According to GW (G₀W₀@PBE), wurtzite tin carbide has a calculated band gap of 1.50 eV.
According to HSE, tetragonal PbHgS2 (lead mercury sulfide) (space group No. 140) has a calculated band gap of 0.63 eV.
At the r²SCAN level, a sheet of PbPSe3 (on the lattice of PbPTe3) (remark: doubtful) shows a calculated band gap of 1.28 eV.
According to r²SCAN, AuCoSn2 (space group P3m1) (+0.5% biaxial strain in the (0001) plane) has a calculated band gap of 0.00 eV.
At the GW (G₀W₀@PBE) level, rock-salt rubidium hydride (space group No. 225) shows a calculated band gap of 5.26 eV. When it is measured, the optical gap is 4.91 eV (at an unstated temperature, by optical transmission).
According to LDA, rhombohedral BaB2ZrO6 (space group No. 148) has a calculated band gap of 4.29 eV.
At the PBEsol+U level, Mg4SnSiO8 (space group F-43m) shows a calculated band gap of 3.14 eV.
At the HSE06@PBE level, hexagonal tin dioxide (space group No. 180) shows a calculated band gap of 3.53 eV. As measured, SnO2 (rutile, P42/mnm) has a band gap of 3.7 eV.
At the r²SCAN level, a two-dimensional (2D) nanosheet of TiSnS4 (titanium tin sulfide) shows a calculated band gap of 0.36 eV.
At the AM05 level, trigonal Nb2VCN2 (space group No. 156) shows a calculated band gap of 0.00 eV.
At the HSE06@PBE level, hexagonal Ge3Si3N8 (space group No. 174) (-3% biaxial strain in the (0001) plane, other dimensions held) shows a calculated band gap of 5.14 eV.
According to HSEsol, orthorhombic Sc2InN3 (scandium indium nitride) (space group No. 71) has a calculated band gap of 2.19 eV.
According to GGA-PBEsol, 24R-silicon carbide (+3% biaxial strain in the (0001) plane, other dimensions held) has a calculated band gap of 1.46 eV. Measurements on unstrained SiC (24R, R3m) find a band gap of 2.73 eV (indirect, exciton energy gap (exciton binding energy not added), low temperature, optical absorption and luminescence).
At the HSE level, trigonal Re4STe7 (space group No. 156) shows a calculated band gap of 0.00 eV.
According to PW91, tetragonal VMoZn6 intermetallic (space group No. 123) (+1.6% biaxial strain in the (100) plane) has a calculated band gap of 0.00 eV.
According to PBE0@PBE, tetragonal BaSrZr2O6 (barium strontium zirconium oxide) (space group No. 123) (+6.75% shear strain between [100] and [001]) has a calculated band gap of 5.53 eV.